First-principles data

Li₂ScO₆Cl in R-3, rhombohedral
functional: SCAN+rVV10
harmonic mean of the directional hole effective masses: 2.245 m_e

Al2NP in R3m, at 10 GPa
functional: HSE06
calculated minimum vertical band gap: 0.322 eV

Ti₂CuAl₃ in R-3m, rhombohedral, +2.25% biaxial strain in the (11-20) plane, other dimensions held
functional: HSE06
near-Fermi-level density of states (DOS, window half-width ≈ 0.2 eV): 0.241 states/eV per atom
electron spin polarization in an energy window around E_F: -60.59 %
largest local magnetic moment (spin contribution): 0.887 μ_B
strain-induced change in total energy: 14.20 meV/atom
avg. in-plane stress (+ = tension): 6.296 GPa

L21 TiCo₂Si
functional: r2SCAN
crystal density: 6.901 g/cc
nearest-neighbor distance averaged over all atoms: 2.474 angstrom
length of lattice vector a: 5.714 angstrom
average nearest-neighbor distance at the 8-coordinate Ti site: 2.474 angstrom
measured: a = 5.77 Å

LaScAg₂F₈ in I4/mmm, tetragonal
functional: r2SCAN+D3(BJ)-ATM
average electron effective mass: 0.61 m_e

Y2Fe2CSi2 in C2/m
functional: r2SCAN
lowest Γ-point phonon frequency excluding acoustic modes (imaginary reported as negative): 148.2 cm^-1

CuNbO₃ in C2/m, monoclinic, +2% biaxial strain in the (001) plane
functional: PBEsol
lowest Γ-point phonon frequency excluding acoustic modes (imaginary reported as negative): 35.38 cm^-1

PbB₂HfS₆ in R-3, rhombohedral
functional: PBEsol
lowest Γ-point phonon frequency excluding acoustic modes (imaginary reported as negative): 33.23 cm^-1
mean electronic dielectric constant ε_∞: 8.934
polarization-averaged long-wavelength refractive index: 2.989

MgInGaTe4 in I-4
functional: M05-2X
calculated band-gap energy: 4.28 eV

SrMg2H6 in P4/mmm, at 4 GPa
functional: N12
lowest Γ-point phonon frequency excluding acoustic modes (imaginary reported as negative): 178.4 cm^-1
mean electronic dielectric constant ε_∞: 3.704
polarization-averaged long-wavelength refractive index: 1.925
signed birefringence (n_ε − n_ω): -0.133

InGa₃NAs₃ in Cm, monoclinic
functional: PET-OMAD-S (machine-learned potential)
volume: 20.7 Å^3/atom

BaAgP in P-6m2, hexagonal, -4.5% uniaxial strain along [0001]
functional: HSE06
length of lattice vector a: 4.498 angstrom
lattice parameter c: 4.346 angstrom
crystal density: 6.023 g/cc
nearest-neighbor distance averaged over all atoms: 2.860 angstrom
minimum distance from P to its nearest neighbors: 2.597 angstrom
largest P–ligand distance in the first coordination shell: 2.597 angstrom

Mg2Sc2MoWO8 in C2/m, +0.75% uniaxial strain along [010]
functional: HSE06
remark: not the ground state
net magnetic moment μ: 0.00 μB/atom

KNa3TiS4 in P-43m
functional: PET-MAD-S 1.6+D3(BJ) (machine-learned potential)
bulk modulus B_0: 18 GPa

CaLiPb in I4/mmm, tetragonal
functional: HSE06
bulk modulus B_0: 27 GPa

Pd₂PtSn in P4/mmm, tetragonal
functional: PBEsol
near-Fermi-level density of states (DOS, window half-width ≈ 0.4 eV): 0.346 states/eV per atom
Γ-point frequency of the computational cell's topmost phonon branch: 209.9 cm^-1
Pt₃Sn–Pd₃Sn mixing energy (Pm-3m endmembers as reference): -14.59 meV/atom

InGa₃NP₂As in Pmm2, orthorhombic, +3% biaxial strain in the (001) plane
functional: HSE06
calculated minimum vertical band gap: 0.747 eV

Zr₂As in I4/mmm, tetragonal
functional: HSE06
lowest Γ-point phonon frequency excluding acoustic modes (imaginary reported as negative): 93.80 cm^-1

C15 Laves phase BaPd₂ in Fd-3m, cubic
functional: LDA
ΔH_f: -0.65 eV per atom

InGa₃PSb₃ in P3m1, trigonal, +1% uniaxial strain along [0001]
functional: GAM
lowest Γ-point phonon frequency excluding acoustic modes (imaginary reported as negative): 34.45 cm^-1

TiSn₃SSe₇ in P3m1, trigonal
functional: r2SCAN+D3(BJ)
lowest Γ-point phonon frequency excluding acoustic modes (imaginary reported as negative): 15.40 cm^-1

SrPb2Te3 in P-3m1
functional: SCAN+rVV10
volume: 35.3 Å^3/atom

Nb₂CSTe in Cm, monoclinic
functional: r2SCAN+D3(BJ)
volume: 17.6 Å^3/atom

Pd2Au in C2/c
functional: PBEsol
volume: 15.4 Å^3/atom

B₃PAsSb in P3m1, trigonal, at 4 GPa
functional: PBEsol
volume: 13.9 Å^3/atom

scheelite-type ScVO4 in I41/a, +2% biaxial strain in the (110) plane
functional: optB88-vdW
calculated band-gap energy: 2.23 eV
measured: unstrained ScVO4 (I41/amd): optical gap 3.49 eV (77 K, lowest band of the luminescence excitation spectrum)

Ti₃Zn in I4/mmm, tetragonal
functional: PBEsol
remark: without LO-TO splitting
highest phonon wavenumber at q = 0 (without LO–TO splitting): 278 cm^-1

La₄Si₃GeO₁₄ in Pm, monoclinic
functional: MACE-MPA-0 (machine-learned potential)
bulk modulus B_0: 87 GPa

Hf₄MoPd in P4/mmm, tetragonal
functional: MACE-MPA-0 (machine-learned potential)
bulk modulus B_0: 133 GPa

AgCuCdSnSeS3 in P1, +3% biaxial strain in the (010) plane
functional: r2SCAN
volume: 24.1 Å^3/atom

MgAgGaTe₃ in Cm, monoclinic
functional: rSCAN
average electron effective mass: 0.12 m_e

MgAs₂ in P2₁/m, monoclinic
functional: AM05
ΔH_f: -0.17 eV per atom